r2SCAN+rVV10 predicts that tetragonal K3BiCl6 in P4_2/m has a calculated least direct gap of 4.39 eV.

r2SCAN+U predicts that monoclinic cobalt metavanadate in C2 has a volume of 16.5 Å³ per atom. Experiment gives CoV2O6 (P-1) a volume of 11.04 Å³/atom (diffraction).

r2SCAN predicts that orthorhombic La4O4TeSe2 in Amm2 has a net magnetic moment of 0.00 μB per atom.

PBE predicts that hexagonal Ba3BiBO3 in P6_3/mmc has a net magnetic moment of 0.00 μB per atom.

r2SCAN predicts that hexagonal Zr2PbN in P6_3/mmc has a net magnetic moment of 0.00 μB per atom.

r2SCAN+U predicts that monoclinic Li2Mn3Fe2O10 in Cm has a volume of 9.9 Å³ per atom.

r2SCAN gives tetragonal CsFeCuAs2 in P4/nmm a volume of 24.3 Å³ per atom.

PBEsol+DMFT at 600 K with U = 7 eV and no U on the anions, paramagnetic predicts that trigonal Cr3SeCl7 in P3m1 (u: 7.0, double counting: following, kelvin: 600) has a paramagnet's gap by DMFT of 1.4 eV, a paramagnet's largest lasting local moment along one axis by DMFT of 3.1 μB and a largest instantaneous local moment along one axis by DMFT of 3.30 μB.